[HSE06@PBE] MgGeO3 (space group R32, #155), at a pressure of 8 GPa: calculated smallest direct gap = 4.904 eV; vs observed: MgGeO3 (Pbca) at ambient pressure: optical gap = 5.68 eV (polycrystal, 295 K, diffuse reflectance)
[PBEsol] NbCo2Ru (space group P4/mmm, #123): elastic constant C13 = 199.6 GPa, elastic constant C33 = 398.0 GPa, elastic constant C44 = 184.0 GPa, Poisson's ratio (Hill average) = 0.286, longitudinal speed of sound in a polycrystal = 6.615 km/s, transverse speed of sound in a polycrystal = 3.622 km/s
[LDA] Cu3TaSe2S2 (space group Cmm2, #35), (001)-plane biaxial strain: -1%: calculated band gap = 1.59 eV
[HSE06] double perovskite La2CrFeO6 (space group R-3, #148), uniaxial strain ∥ [1-100]: +3%: calculated band gap = 2.55 eV
[optB88-vdW] 1T-SnSSe: volume = 25.5 Å³/atom
[r²SCAN+rVV10] half-Heusler TiCoSb (space group F-43m): mean electron effective mass = 1.99 m_e
[PBEsol] LiAg3 (space group I4/mmm, #139), (001)-plane biaxial strain: +1.5%: strain normal to the (001) plane = -2.079 %
[PBE+D3(BJ)] Al2TeSe, sheet (remark: doubtful): ionization energy = 5.19 eV
[vdW-DF-cx] Ba2TiTaO6 (space group P4/mmm, #123), (001)-plane biaxial strain: -2.25%: density of states within about 0.2 eV of the Fermi level = 0.204 states/eV per atom, energy relative to the unstrained cell = 17.89 meV/atom, mean in-plane stress, positive in tension = -10.13 GPa
[PET-OMAD-S+D3(BJ) (machine-learned potential)] Hf3GeO8 (space group R-3, #148) (remark: doubtful): shear modulus (Hill average) = 114.1 GPa, Young's modulus (Hill average) = 297.4 GPa, elastic constant C11 = 442.5 GPa, elastic constant C12 = 179.8 GPa, elastic constant C13 = 145.6 GPa, elastic constant C33 = 441.6 GPa
[PBE] AuGaS2 (space group P3m1, #156): density of states within about 0.2 eV of the Fermi level = 0.201 states/eV per atom, mean Fermi velocity = 2.362 10⁵ m/s
[PBE] InGaAl4N6 (space group Cm), -3% biaxial strain in the (010) plane: hole mass (harmonic mean over directions) = 0.621 m_e, energy relative to the unstrained cell = 23.53 meV/atom, mean in-plane stress, positive in tension = -10.64 GPa
[PET-OMat-S (machine-learned potential)] Ag3Mg5 (space group Amm2, #38): lowest optical phonon at the zone centre (negative if imaginary) = 56.53 cm⁻¹
[PBEsol] MnGeSeTe (space group R3m, #160) (remark: not the ground state; doubtful): density of states within about 0.2 eV of the Fermi level = 0.328 states/eV per atom, spin polarisation near the Fermi level = -21.77 %
[PBE] TaWFe4 (space group P-3m1): net magnetic moment = 0.53 μB/atom
[HSE06] Ba2MnCrO6 (space group P4/mmm, #123) (remark: not the ground state): net magnetic moment = 0.50 μB/atom
[r2SCAN] Ti3Nb3C4 (space group P-3m1, #164): density of states within about 0.2 eV of the Fermi level = 0.433 states/eV per atom
[PW91] fcc In: density of states within about 0.2 eV of the Fermi level = 0.469 states/eV per atom, mean Fermi velocity = 13.97 10⁵ m/s, elastic constant C11 = 35.67 GPa, elastic constant C12 = 35.44 GPa, elastic constant C44 = 7.43 GPa
[PBE] WSSe, sheet, +2% biaxial strain in its plane (remark: doubtful): electron affinity = 3.70 eV
[LDA] MgCuO2 (space group P4mm, #99) (remark: doubtful: it includes the strain energy of another functional's geometry): formation energy = -1.47 eV/atom
[PBE] RuRh (space group P2/m): shortest distance from Rh to its first shell of neighbours = 2.651 Å, longest distance from Rh to its first shell of neighbours = 2.755 Å
[PBEsol] tetragonal HfO2: density = 10.80 g/cm³, lattice constant a = 3.552 Å, lattice constant c = 5.131 Å; vs observed: HfO2 (phase not stated): density = 10.2 g/cm³
[PBEsol] thortveitite-type Cd2As2O7: volume = 13.7 Å³/atom; vs observed: volume = 13.55 Å³/atom (293 K, diffraction)
[r2SCAN] Sr2ZrVS6 (space group P-3m1, #164): largest spin moment on one atom = 0.993 μB
[PET-MAD-S 1.6 (machine-learned potential)] InGa4Al3Sb8 (space group R3m, #160), (10-10)-plane biaxial strain: +2.4%: energy relative to the unstrained cell = 10.26 meV/atom, mean in-plane stress, positive in tension = 2.214 GPa
[GFN1-xTB (tight binding)] 3R-MoSSe (space group R3m, #160), uniaxial strain ∥ [11-20]: +3%: volume = 19.0 Å³/atom
[PET-OMat-S (machine-learned potential)] B2 TmCd: volume = 25.3 Å³/atom; vs observed: volume = 24.21 Å³/atom (diffraction)
[PET-MAD-S 1.6 (machine-learned potential)] Ga3Al2P2Sb3 (space group Imm2): lowest optical phonon at the zone centre (negative if imaginary) = 57.46 cm⁻¹
[PBE] Zn2As3I (space group C2/c, #15), +1.5% strain along [010], no Poisson relaxation: mean distance to the nearest neighbour = 2.543 Å, shortest distance from As to its first shell of neighbours = 2.461 Å, longest distance from As to its first shell of neighbours = 2.563 Å
[PBE+U] gamma-HMnO2 (space group P21/c), at 8 GPa: volume = 8.2 Å³/atom; vs observed: HMnO2 (P21/c) at ambient pressure: volume = 8.45 Å³/atom (diffraction)
[PBEsol] CoPdNi2Ge4 (space group Pm, #6), (001)-plane biaxial strain: -1.2%: density of states within about 0.2 eV of the Fermi level = 0.331 states/eV per atom, energy relative to the unstrained cell = 2.953 meV/atom, mean in-plane stress, positive in tension = -2.853 GPa
[PBEsol] Hf3CN2 (space group P-3m1, #164), (0001)-plane biaxial strain: +0.8%: density of states within about 0.2 eV of the Fermi level = 0.274 states/eV per atom